| crystal | symmetry | system | experiment | theory | theoretical Eg [eV] |
|---|---|---|---|---|---|
| IrSrCsH6 | F-43m | - | - | DFT-HSE06 | 4.25 |
| In2CaO4 | Cmcm | biaxially strained by +0.5% in the (100) plane | unstrained In2CaO4 (orthorhombic, Pnma): band gap = 3.88 eV (powder, diffuse reflectance) | r2SCANh | 3.14 |
| ZnNi2AuN | P4/mmm | on the lattice of MgNi2AuN | - | DFT-HSE06 | 0.00 |
| Al5Cu3 | Amm2 | - | - | DFT-HSE06 | 0.00 |